First-principles data

phenacite-type Li2MoO4 by BEEF-vdW -> longitudinal wave velocity v_l 4.91 km/s, transverse speed of sound 2.58 km/s, T_Debye 353 K
iseite (Mn2Mo3O8) by revTPSS -> ΔH_f -1.8 eV/atom
rock-salt YSb (#225) by DFT (LDA) -> ΔH_f -1.2 eV/atom [expt.: formation enthalpy -50 kcal/mol (NaCl type)]
KI (Fm-3m) by optB86b-vdW -> cell volume per atom 43 Å³/atom [expt.: volume 43.78 Å³/atom (diffraction)]
BaCoF4 (#36) by DFT (LDA) -> ΔH_f -2.9 eV/atom
LaTi2Al20 (#227) by DFT (LDA) -> cell volume per atom 17 Å³/atom [expt.: volume 17.52 Å³/atom (298 K, diffraction)]
Re2Al (#139) by revPBE -> cell volume per atom 15 Å³/atom
defect stannite HgIn2Te4 by DFT-PBEsol -> a 6.179 Å, cell length c 12.544 Å [expt.: a = 6.186, c = 12.37 Å (defect stannite)]
NaAlGe (P4/nmm) by optB88-vdW -> ΔH_f -0.3 eV/atom
Ag2In2GeSe6 (Cc), on the r2SCAN+rVV10 structure by hybrid DFT (HSE06) -> calculated energy band gap 1.4 eV [expt.: optical gap 1.55 eV (single crystal, 300 K)]
L12 Ni3Si by optB86b-vdW -> ΔH_f -0.5 eV/atom [expt.: formation enthalpy -149 kJ/mol (298 K)]
pyrochlore La2Hf2O7 by HSE06+D3 -> ΔH_f -3.7 eV/atom
rock-salt RbI (#225), at the r2SCAN+rVV10 geometry by GLLB-SC -> calculated minimum direct energy gap 7.35 eV [expt.: band gap 6.1 eV (rocksalt)]
Ti2GeC MAX phase (P63/mmc) by BLYP -> cell volume per atom 14 Å³/atom
Ni2SiO4 spinel by DFT (r2SCAN) -> elastic constant C33 375 GPa, elastic constant C44 104 GPa, elastic constant C66 104 GPa [expt.: C44 106 GPa (spinel, single crystal, 298 K)]
rhodochrosite (MnCO3) (R-3c) by DFT (r2SCAN) -> spin magnetic moment of Mn 4.26 Bohr magnetons [expt.: ordered moment 5 μB (calcite, for Mn)]
RuO2 (#205) by DFT-PBE -> ΔH_f -0.9 eV/atom [expt.: RuO2 (P42/mnm): formation enthalpy -305.1 kJ/mol, or -1.054 eV/atom (298 K, Kubaschewski thermochemical tables)]
NbN (Fm-3m) by MS2 -> ΔH_f -1.1 eV/atom [expt.: NbN (phase not stated): formation enthalpy -235.9 kJ/mol (298 K)]
BaY2ZnO5 (#62) by HSEsol (remark: of the electrons alone, at long wavelengths) -> refractive index n 2.01, Δn 0.0174
L12 TmPt3 by rVV10 -> ΔH_f -1.1 eV/atom [expt.: formation enthalpy -364 kJ/mol, or -0.944 eV per atom (give or take 0.022, by direct synthesis calorimetry)]
rock-salt ZrC (Fm-3m) by vdW-DF3-opt2 -> bulk modulus B 231 GPa [expt.: bulk modulus 206 GPa (298 K)]
CsCl-type TiFe by r2SCAN+D3 -> aggregate shear modulus 121 GPa, E (polycrystalline average) 305 GPa, ν (polycrystalline) 0.262, elastic constant C11 439 GPa, elastic constant C12 101 GPa, elastic constant C13 101 GPa [expt.: C11 310 GPa (B2 (CsCl type), ultrasonic resonance and velocity), C12 86 GPa (B2 (CsCl type), ultrasonic resonance and velocity)]
chrysoberyl (BeAl2O4), r2SCAN-optimized structure by LC-ωPBE -> calculated minimum direct energy gap 14.12 eV [expt.: band gap 9.0 eV (chrysoberyl, single crystal)]
Cs2HfF6 (#164) by rev-vdW-DF2 -> cell volume per atom 19 Å³/atom [expt.: volume 19.65 Å³/atom (diffraction)]